GGA-PBEsol predicts that Mg2CdZnO4 (space group C2/m) (-2% biaxial strain in the (100) plane) has an a-axis length of 10.89 Å, a lattice parameter b of 6.081 Å, a unit-cell parameter c of 7.423 Å, a crystallographic density Dx of 5.883 g/cm3, an avg. NN distance rNN of 2.127 Å and a shortest center-to-vertex distance in the Mg coordination polyhedron of 2.135 Å.
LDA gives B1 ZnTe (remark: without LO-TO splitting) a top zone-centre optical mode of 85 cm-1. As measured, ZnTe (F-43m) has a highest zone-centre phonon of 176.8 cm⁻¹ (inelastic neutron scattering at room temperature).
AM05 predicts that InGaO3 (space group #161) (under biaxial strain of +3% in the (0001) plane, other dimensions fixed) has a CBM effective mass of 0.13 m₀.
MACE-MPA-0 (machine-learned potential) gives RuCoNiSi6 (space group #44) (remark: without LO-TO splitting) a top zone-centre optical mode of 372 cm-1.
GGA-PBE predicts that NaV2O5 (space group #63) (remark: doubtful: it includes the strain energy of another functional's geometry) has a ΔEf of -2.32 eV/atom.
GGA-PBE predicts that Zr2V2WMo (space group #12) (remark: without LO-TO splitting) has a top zone-centre optical mode of 312 cm-1.
r²SCAN gives Pt4Pd2GeSi2 (space group #71) (-1.5% uniaxial deformation along [010]) a longest center-to-vertex distance in the Ge coordination polyhedron of 2.549 Å and an average strain perpendicular to the loading direction of 0.643 %.
GGA-PBE predicts that ScGaAl2O6 (space group R3) (+1.5% uniaxial strain along [0001]) has a computed minimum vertical band gap of 4.779 eV.
GGA-PBEsol predicts that FePtNi2 (space group Pmma) (+1.5% biaxial strain in the (100) plane) has an a-axis length of 5.182 Å, a lattice parameter b of 3.596 Å, a unit-cell parameter c of 5.238 Å, a crystallographic density Dx of 12.53 g/cm3, an avg. NN distance rNN of 2.490 Å and a shortest center-to-vertex distance in the Pt coordination polyhedron of 2.591 Å.
vdW-DF-cx gives CdZnW2O8 (space group #3) (-2% isotropic strain within the (001) plane) a computed energy band gap of 2.87 eV.
LAK predicts that Ta2O5 (space group Cmmm) (remark: doubtful: it includes the strain energy of another functional's geometry) has a ΔEf of -3.21 eV/atom. In experiments on Ta2O5 (phase not stated), the formation enthalpy is -489 kcal/mol (298 K).
GGA-PBEsol predicts that K2PO3F (space group Pnma) (+2.4% uniaxial strain along [100], other dimensions held) has a CBM effective mass of 0.53 m₀.